Calculated properties

rMS-RPBEl gives rhombohedral ZnCd3Te4 (space group R3m, #160) (remark: doubtful: it includes the strain energy of another functional's geometry) a ΔHf of -0.44 eV/atom. PET-OMat-S (machine-learned potential) gives rhombohedral YRbTe2 (space group R3m, #160) a ΔHf of -1.40 eV/atom. rev-vdW-DF2 gives BSe (space group R-3m) (+1.6% biaxial strain in the (0001) plane) an atomic volume of 16.7 Å^3/atom. SCAN gives orthorhombic chromium monoboride (space group Cmcm, #63) an atomic volume of 8.2 Å^3/atom. Experimentally, it has a volume of 8.55 Å³/atom (diffraction). r2SCAN+SOC gives tetragonal CdK2GeSe4 (space group I-4, #82) an effective mass of electrons of 0.31 mₑ. HSE predicts that MgZn4S3Se2 (space group R3m) has an atomic volume of 21.8 Å^3/atom. r²SCAN predicts that Na2O (space group Fm-3m) has a ρ of 2.498 g cm⁻³, a mean distance to the closest neighbouring atom of 2.374 angstrom, a cell length a of 5.483 angstrom and an average Na-site bond length (4 nearest neighbors) of 2.374 angstrom. In experiments on it, the density is 2.39 g/cm³ (fluorite, X-ray) and a = 5.55 Å (fluorite, X-ray diffraction). GGA-PBEsol predicts that orthorhombic AlPdPt2 (space group Fmmm, #69) has a lowest q = 0 optical phonon frequency ν_opt (minus sign if imaginary) of 61.96 1/cm. G0W0+BSE gives orthorhombic CsBrF2 (space group Pnnm, #58) (+1% biaxial strain in the (010) plane) a ground-state direct-exciton binding energy of 3.900 eV, a lowest bright exciton energy of 6.157 eV and a n at 589 nm including e–h interaction of 1.513. GGA-PBEsol predicts that CaZn2PBr3 (space group Pm) has a ΔHf of -1.04 eV/atom. MACE-MPA-0 (machine-learned potential) predicts that tetragonal Pd2CaGeSi (space group I4mm, #107) has a G_Hill of 32.20 GPa, a Young's modulus E in the Hill approximation of 86.12 GPa, an elastic stiffness c11 of 134.8 GPa, an elastic stiffness c12 of 43.52 GPa, an elastic stiffness c13 of 78.25 GPa and an elastic stiffness c33 of 133.1 GPa. r²SCAN gives NiPt (space group R-3m) (+2.25% biaxial strain in the (10-10) plane, other dimensions held) a mean distance to the closest neighbouring atom of 2.669 angstrom, a distance from nickel to the closest atom in its first coordination shell of 2.669 angstrom and a maximum first-shell bond length around nickel of 2.760 angstrom.